r²SCAN+rVV10 run on MgBe2P2 in P-3m1, no. 164 finished: net magnetic moment μ = 0.00 μB/atom
r²SCAN+rVV10 run on La3SnSe3 in C2, no. 5 finished: ρ = 6.53 g/cm³, decomposition energy ΔEd (compound minus competing phases) = 19 meV/atom, cohesive energy Ec = 5.43 eV/atom
r²SCAN run on NiPt3Si2 in P-62m, no. 189 finished: net magnetic moment μ = 0.00 μB/atom
GGA-PBE run on AgAuBr2 in P2_1/c, no. 14 finished: net magnetic moment μ = 0.00 μB/atom
HSE06 run on MgIn2S4 in P-3m1, no. 164 finished: calculated energy gap = 2.03 eV
r²SCAN+rVV10 run on anti-CdCl2-type Y2C finished: net magnetic moment μ = 0.10 μB/atom
r²SCAN+rVV10 run on Sr2Mg(BO3)2 in C2/m, no. 12 finished: average volume per atom = 11.2 Å^3/atom [expt.: volume = 11.35 Å³/atom (113 K, diffraction)]
r²SCAN run on BaO in P63/mmc finished: bulk modulus K = 61 GPa [expt.: BaO (Fm-3m): bulk modulus = 74.06 GPa (298 K, isothermal)]
GGA-PBE run on LiErPtSn in P6_3mc, no. 186 finished: ρ = 10.47 g/cm³, decomposition energy ΔEd (compound minus competing phases) = 90 meV/atom, Fermi-level density of states = 0.09 per eV per atom
GGA-PBE run on Ta6OsSi2 in I4/mcm, no. 140 finished: calculated energy gap = 0.00 eV
r²SCAN+D4 run on CH3SeCl3 in C2/m, no. 12 finished: net magnetic moment μ = 0.00 μB/atom
r²SCAN run on UOs in I2_13, no. 199 finished: net magnetic moment μ = 0.00 μB/atom
GGA-PBE run on Ba2CdAs2 in Cmc2_1, no. 36 finished: ρ = 5.36 g/cm³, decomposition energy ΔEd (compound minus competing phases) = -66 meV/atom, cohesive energy Ec = 3.06 eV/atom
r²SCAN+U run on hausmannite (Mn3O4) finished: average volume per atom = 11.3 Å^3/atom [expt.: volume = 11.22 Å³/atom (diffraction)]
an optimally tuned hybrid (PBE-based, with a spin-orbit correction) run on LiSbO3 in R-3 finished: calculated direct–fundamental bandgap difference (optimally tuned hybrid functional) = 0.23 eV
r²SCAN run on Cr3MoS6 in R-3 finished: maximum local magnetic moment = 2.75 μ_B, μ0M = 0.00 T, energy gain of the FM state over the most stable alternative spin configuration = -32.6 meV per magnetic atom
GGA-PBE run on NaNbN2 in R-3m, no. 166 finished: ρ = 4.93 g/cm³, decomposition energy ΔEd (compound minus competing phases) = -150 meV/atom, cohesive energy Ec = 5.43 eV/atom
GGA-PBE run on KAsF6 in R-3m, no. 166 finished: net magnetic moment μ = 0.00 μB/atom
r²SCAN run on RbBF4 in I4_1/amd, no. 141 finished: ρ = 3.22 g/cm³, decomposition energy ΔEd (compound minus competing phases) = -295 meV/atom, cohesive energy Ec = 4.99 eV/atom
r²SCAN run on Sm3Pd3Sb4 in I-43d, no. 220 finished: ΔHf = -1.06 eV/atom
rev-vdW-DF2 run on KMgSb in P4/nmm, no. 129 finished: ρ = 3.25 g/cm³, decomposition energy ΔEd (compound minus competing phases) = -153 meV/atom
r²SCAN run on Ni6B2P in P-62m, no. 189 finished: calculated energy gap = 0.00 eV
r²SCAN+rVV10 run on Pr2Mo4O15 in P-1, no. 2 finished: bulk modulus K = 62 GPa
r²SCAN run on Sc6Mg2H11 in P3m1, no spin finished: ΔHf = -0.63 eV/atom
r²SCAN+U run on MnVOF5 in P1, no. 1 finished: average volume per atom = 12.2 Å^3/atom
r²SCAN+U run on LiMn2AsO6 in R3, no. 146 finished: ρ = 5.07 g/cm³, decomposition energy ΔEd (compound minus competing phases) = 156 meV/atom
GGA-PBE run on Os4Pt5Pb in Cmmm, no. 65 finished: ρ = 20.24 g/cm³, cohesive energy Ec = 6.38 eV/atom, Fermi-level density of states = 0.67 per eV per atom
HSEsol run on Ra2SbI in Fm-3m, no. 225 finished: net magnetic moment μ = 0.00 μB/atom
r²SCAN+rVV10 run on NiFeO3(OH) in Pc, no. 7 finished: ΔHf = -1.22 eV/atom
GGA-PBE run on CaBeSbH in P3m1, no. 156 finished: ρ = 4.10 g/cm³, decomposition energy ΔEd (compound minus competing phases) = -75 meV/atom, cohesive energy Ec = 3.21 eV/atom
r²SCAN run on La2Cm4O9 in P31m, no. 157 finished: maximum local magnetic moment = 6.35 μ_B, μ0M = 0.00 T, energy gain of the FM state over the most stable alternative spin configuration = -18 meV per magnetic atom
r²SCAN run on Mg2IrPt2Al in P4mm, no. 99 finished: shear modulus of elasticity = 78.2 GPa, elastic modulus (E) = 202 GPa